Q: What does perturbation theory (r²SCAN) give for ordered Hg0.5Zn0.5Te in P-4m2?
A: The ε_inf specified in the AMSET settings is 10.4.

Task: estimate the DFT (r2SCAN) result for a (015)-oriented Ca3Cu4Si4 surface in Immm.
Answer: surface energy per unit area 1.13 J m⁻²

Task: estimate the the Boltzmann equation for a metal (on r²SCAN's electron-phonon coupling, with PBEsol's spin-orbit correction) result for PaSc3Pd12 in Im-3m (spin-orbit: if heavy).
Answer: ρph(300 K) 14.65 uOhm cm, lowest principal value of ρe-ph at room temperature from r2SCAN with any correction for spin-orbit interaction 14.65 uOhm cm, resistivity anisotropy ρ_max/ρ_min (r2SCAN, with any spin-orbit correction) 1.00, conduction-electron mean free path at room temperature calculated with r2SCAN plus any correction for spin-orbit interaction 40.8 nm, electron transport relaxation time τtr at room temperature (Drude model, r2SCAN, incl. any SOC correction) 85.8 fs and line resistivity at 8 nm linewidth and 300 K (square cross-section, r2SCAN with any spin-orbit coupling correction) 51.8 uOhm cm

Q: What does AMSET (on r²SCAN's bands) give for ScSbS3 in P21/m?
A: The μn (photodiode) is 27.2 cm²/(V s) and the μp in the photodiode is 47.1 cm²/(V s).

Task: estimate the DFT (r2SCAN) result for NiCu3 in Pm-3m.
Answer: rms electron velocity at the Fermi level 6.02 10⁵ m/s, plasma frequency along the a axis 6.24 eV, b-axis plasma frequency 6.24 eV and ħω_p,c 6.24 eV

Task: estimate the DFT (r2SCAN) result for Pd6Si in Cmcm.
Answer: formation energy per atom -0.31 eV per atom

Q: What does r²SCAN+rVV10 give for Ca3Ta6O11 in P-3m1?
A: The B0 is 183 GPa.

Task: estimate the DFT (r2SCAN) result for ordered ZnTe0.5S0.5 in I-42d.
Answer: density 5.09 g/cc, decomposition energy (negative if stable) 39 meV atom⁻¹ and crystal binding energy relative to isolated atoms 2.78 eV per atom

Q: What does r²SCAN+U give for SrLaFeSnO6 in Pc?
A: The frequency of the softest optical mode at the Brillouin-zone center is 89 1/cm.

Q: What does DFT (r2SCAN) give for Hf2CP in P63/mmc?
A: The formation energy per atom is -1.24 eV per atom.

Task: estimate the DFT (r2SCAN) result for Cd3BeSe4 in I-42m.
Answer: density 5.42 g/cc, decomposition energy (negative if stable) 24 meV atom⁻¹ and crystal binding energy relative to isolated atoms 2.92 eV per atom

Q: What does DFT (r2SCAN) give for tin diselenide in Fd-3m?
A: The V/N is 27.2 Å^3/atom.
When SnSe2 (P-3m1) is measured, the volume is 25.64 Å³/atom (diffraction).

Q: What does r²SCAN+U give for iron(II) titanate in Cc?
A: The frequency of the softest optical mode at the Brillouin-zone center is 170 1/cm.

Q: What does r²SCAN+rVV10, an upper bound give for stannite-type Cu2ZnSiTe4?
A: The E_nonpolar − E_polar is 0.0 meV atom⁻¹ and the polarization switching barrier is 0.0 meV atom⁻¹.

Task: estimate the DFT (r2SCAN) result for a (100)-oriented K2BaSnTe4 surface in I-42m.
Answer: valence band maximum below the vacuum level 5.42 eV

Q: What does anisotropic Eliashberg theory in r²SCAN give for Ti2VC3 in Immm?
A: The anisotropic Eliashberg Tc (r2SCAN, with any spin-orbit correction) is 4.8 K.